Calculated properties

When a (2-1-12)-oriented surface of PbSb2O6-type strontium metaantimonate (P-31m, #162) is calculated with r2SCAN+rVV10, the surface energy σ is 1.22 J/m^2. We ran DFT-r2SCAN on Ba2MnPd2 (P-3m1) and found that its mean atomic volume is 33.5 Å3/atom. We ran HSE06+MBD-FI (on r2SCAN+rVV10's structures) on RbCu(OH)4 (C2/m, #12) (scheme: MBD-FI, parts: layers) (remark: unreliable with an alkali metal) and found that its interlayer binding energy (HSE06+MBD-FI) is 35.4 meV/Å^2. We ran DFT-r2SCAN on Ba2Zr2CdAl7 (P-3m1) and found that its ΔHf is -0.35 eV atom⁻¹. We ran DFT-r2SCAN on Be2SiS2Cl4 (Ibam, #72) and found that its bulk modulus K is 9 GPa. When a (110)-oriented surface of NiCuZnSn (F-43m, #216) is calculated with RPBE, the E_ads(H) from RPBE is -0.06 eV. We ran band alignment in DD-RSH-CAM (as a correction to r2SCAN+rVV10) on the (0001) surface of Ga2AlGe3As3O18 (P312) (against: GaN) and found that its CBO with respect to GaN (DD-RSH-CAM) is -3.01 eV, its DD-RSH-CAM Ev(GaN) − Ev is 4.90 eV and its min(Φe, Φh) for injection from GaN (DD-RSH-CAM) is -3.01 eV. We ran DFT-r2SCAN on ThFe2SiC (Cmcm, #63) and found that its shear modulus μ is 90 GPa and its Young's modulus of elasticity is 223 GPa. In experiments on AlPO4 (trigonal, P3121), the density is 2.556 g/cm³ (single crystal, 298 K). When AlPO4 (P6) is calculated with DFT-r2SCAN, the D_calc is 1.76 g cm⁻³, the decomposition energy (negative if stable) is 17 meV per atom and the E_coh is 5.90 eV atom⁻¹. When SrIrO4 (Pbcn, #60) is calculated with DFT-r2SCAN, the largest atom-resolved magnetic moment is 0.93 μB, the μ_0M_s is 0.00 T and the energy of the lowest non-ferromagnetic order relative to the ferromagnetic state is -145 meV per magnetic atom. As measured, NbTe2 (C2/m) has a band gap of 0 eV (a metal, no gap). When NbTe2 (Cc) is calculated with r2SCAN+D4, the calculated Eg is 0.00 eV. We ran DFT-r2SCAN on the (010) surface of Ca4ScGaAl2O10 (P21/c) and found that its E_vac − E_VBM is 6.09 eV. When CsLaOs4Si4 (P4/mmm, #123) is calculated with DFT-PBEsol, the mean atomic volume is 20.6 Å3/atom. We ran the study of a defect in HSE06 (on r2SCAN's structures) on In_{Zn} in zinc orthoarsenite (Zn3As2O6) (Pbam, #55) and found that its HSE06 donor transition level of the dopant below the conduction-band minimum is 1.77 eV, its HSE06 acceptor ionisation energy of the defect, measured from the top of the valence band is 3.04 eV and its ionisation energy of the defect's deepest level with respect to the nearer band edge (HSE06) is 1.77 eV. We ran DFT-r2SCAN on erbium aluminate perovskite and found that its mean atomic volume is 10.0 Å3/atom. When NaBaLaSiO5 (Ima2, #46) is calculated with DFT-r2SCAN, the net magnetization is 0.00 μB/atom. When CuZnP (F-43m, #216) is calculated with DFT-PBEsol, the net magnetization is 0.00 μB/atom. When Al3Si2As3 (Pmn21) is calculated with DFT-r2SCAN, the net magnetization is 0.00 μB/atom. When Ni9Pt (P4/mmm) is calculated with DFT-r2SCAN, the largest atom-resolved magnetic moment is 0.87 μB, the μ_0M_s is 0.74 T, the magnitude of the spin polarization at the Fermi level is 76 % and the energy of the lowest non-ferromagnetic order relative to the ferromagnetic state is 5 meV per magnetic atom. We ran DFT-r2SCAN on ScHf6TiN10 (Cm, #8) and found that its mean atomic volume is 11.5 Å3/atom. We ran DFT-r2SCAN on Ru3IrSi4 (Im-3m) and found that its net magnetization is 0.00 μB/atom. When a (21-30)-oriented surface of KXe34Cl (P-6m2, #187) is calculated with r2SCAN+rVV10, the surface energy σ is 0.08 J/m^2. When BaTa2Se4 (Pbcn, #60) is calculated with r2SCAN+rVV10, the ΔHf is -1.29 eV atom⁻¹. We ran r2SCAN with independent particles and HSE06's gap, where absorption reaches 1 per μm on NaAg3Ge2O6 (P6_322, #182) (gap: HSE06, wavelength: 589, thickness: 500) (remark: by direct transitions alone, 1.58 eV above the indirect gap) and found that its photon energy at α = 1 × 10⁴ cm⁻¹ is 3.39 eV.